DFT results

- PbSiGe2 in P3m1: GGA-PBE lattice constant a 4.222 Å, lattice constant c 21.19 Å, density 5.795 g/cm³, mean distance to the nearest neighbour 2.553 Å
- Mg₆S₅Se in P3m1, +2% biaxial strain in the (10-10) plane, other dimensions held: GGA-PBEsol hole mass (harmonic mean over directions) 0.686 m_e, energy relative to the unstrained cell 6.893 meV/atom, mean in-plane stress, positive in tension 2.314 GPa
- silver aluminate (AgAlO₂) in R3m, at 4.5 GPa: GW (G0W0@PBE) calculated band gap 2.25 eV [measured: AgAlO2 (Pna21) at ambient pressure: band gap 2.83 eV]
- HfZrTa₂O₈ in P-4m2: LDA (remark: doubtful) density of states within about 0.4 eV of the Fermi level 0.548 states/eV per atom
- face-centered cubic cobalt: GGA-PBE density of states within about 0.2 eV of the Fermi level 1.191 states/eV per atom, mean Fermi velocity 3.681 10⁵ m/s, spin polarisation near the Fermi level -74.42 %, largest spin moment on one atom 1.677 μB [measured: Co (cubic close-packed (fcc), nanocrystalline, Fm-3m): ordered moment 1.8 μB (film, 21.6 nm, for Co, 300 K, SQUID magnetometry)]
- YBaPI₂ in P-6m2, at 6 GPa: r2SCAN+rVV10 volume 37.0 Å³/atom
- β-quartz germanium dioxide: r²SCAN (remark: doubtful: it includes the strain energy of another functional's geometry) formation energy -1.66 eV/atom [measured: GeO2 (hexagonal, P3121): formation enthalpy -132.2 kcal/mol (298 K)]
- Pb₂TiSnO₆ in P4mm: revPBE calculated smallest direct gap 2.140 eV
- Sr₂OI₂ in Cmmm: HSE06@PBE calculated band gap 3.37 eV
- antimony telluride (Sb₂Te₃), nanosheet: HSE electron affinity 4.00 eV
- In₂AlSb₂As in P3m1, +1.2% biaxial strain in the (0001) plane: GGA-PBEsol lattice constant a 4.471 Å, lattice constant c 10.70 Å, density 5.154 g/cm³, mean distance to the nearest neighbour 2.646 Å, shortest distance from Sb to its first shell of neighbours 2.708 Å, longest distance from Sb to its first shell of neighbours 2.811 Å
- niobium iron antimonide (NbFeSb) in F-43m, +2.25% shear strain between [001] and [110]: PET-OMat-S (machine-learned potential) (remark: without LO-TO splitting) highest zone-center phonon 274 cm-1